| compound | space group | method | remark | result | experiment |
|---|---|---|---|---|---|
| V₃OF₅ | Pmn2₁, #31 | r²SCAN+U | - | net moment 0.89 μB/atom | - |
| Zr₂N₂S | P3̄m1, #164 | diffusion Monte Carlo on cohesion (with LDA's fixed nodes) | - | cohesive energy by diffusion Monte Carlo 6.97 eV per atom | - |
| GaSe3S3Cl3 | C2/m | r²SCAN+D4 | - | density 2.83 g/cm³ | - |
| Zr₅TiO₂ | Pmm2, #25 | PBEsol | - | volume 16.5 Å³/atom | - |
| MgH(BH₄) | P6₁, #169 | DD-RSH-CAM | - | calculated band gap 9.86 eV | - |
| CaCoGe | P4/nmm, #129 | r²SCAN | - | density 4.98 g/cm³; energy above competing phases 73 meV/atom; cohesive energy 3.99 eV/atom; states at Fermi level 0.49 per eV per atom | - |
| KBaBi₆ | Fm3̄m, #225 | r²SCAN | - | energy of formation -0.32 eV/atom | - |
| Y₂Mo₂O₇ | Fd3̄m, #227 | HSE06 | - | largest atomic moment 1.10 μB; magnetisation 0.35 T; lead of parallel spins over the best other order 4 meV per magnetic atom | - |
| NaCuS | P4/nmm | r²SCAN | - | volume 16.6 Å³/atom | - |
| NaLiBa₂F₆ | P3̄m1, #164 | r²SCAN | - | density 5.09 g/cm³; cohesive energy 4.86 eV/atom | - |
| P₂NBr₇ | C2, #5 | r²SCAN+D4 | - | net moment 0.00 μB/atom | - |
| BaNbO₂N | Pmc2₁, #26 | r²SCANh | - | net moment 0.00 μB/atom | - |
| BaMn₂N₂ | P3̄m1, #164 | r²SCAN | - | volume 14.7 Å³/atom | - |
| SrO2 | C2/c | HSE06 | - | energy of formation -1.93 eV/atom | SrO2 (tetragonal, I4/mmm): formation enthalpy -153.2 kcal/mol (298 K) |
| Sm4MnFe3O12 | P21/c | HSE06 | 4f levels left out | calculated band gap 2.28 eV | - |
| ThGe₂O₆ | C2/m, #12 | r²SCAN | - | energy of formation -2.56 eV/atom | - |
| Sr2MnGaO5 | Pmn21 | r²SCAN | - | net moment 0.00 μB/atom | - |
| K₂Y₂FeO₅ | P1, #1 | r²SCAN+U | - | volume 15.3 Å³/atom | - |
| Rb2NbF6 | P-3m1 | PBE | - | net moment 0.00 μB/atom | - |
| Sc2AlCrO6 | R3 | r²SCAN+U | - | density 4.32 g/cm³; energy above competing phases 53 meV/atom | - |
| ZrNI | P2₁/c, #14 | HSE06 | - | calculated least direct gap 2.48 eV | - |
| KCrSi3O8 | Cm | r²SCAN | - | net moment 0.00 μB/atom | - |
| La₂GdAu₃In₃ | Amm2, #38 | r²SCAN | - | largest atomic moment 7.13 μB; magnetisation 0.00 T; size of the spin polarisation at Fermi level 0.0 %; lead of parallel spins over the best other order -5 meV per magnetic atom | - |
| Cd₃Mn₅O₁₂ | P1, #1 | PBE | - | energy of formation -1.48 eV/atom | - |
| WF₃ | Pm3̄m, #221 | r²SCAN+U | - | energy of formation -2.46 eV/atom | - |
| Li2NdTe2 | P-3m1 | r²SCAN | - | energy of formation -1.38 eV/atom | - |
| La₂PdSi₃ | Fmmm, #69 | r²SCAN | - | volume 22.1 Å³/atom | - |
| CeCdV₂O₈ | I4̄m2, #119 | HSE06 | - | calculated least direct gap 3.26 eV | - |
| K₁₁LiMn₄O₁₆ | I4̄2m, #121 | r²SCAN+U | - | volume 16.7 Å³/atom | volume 16.95 Å³/atom (diffraction) |
| PbTaO4 | Cc | r²SCAN+rVV10 | - | volume 13.3 Å³/atom | - |
| (PBrCl₂)(PCl₃)₂(PBr₅) | P1, #1 | r²SCAN+D4 | - | density 2.58 g/cm³; energy above competing phases 30 meV/atom | - |
| WNiB | Cmcm, #63 | r²SCAN | - | density 13.49 g/cm³; cohesive energy 6.55 eV/atom; states at Fermi level 0.49 per eV per atom | - |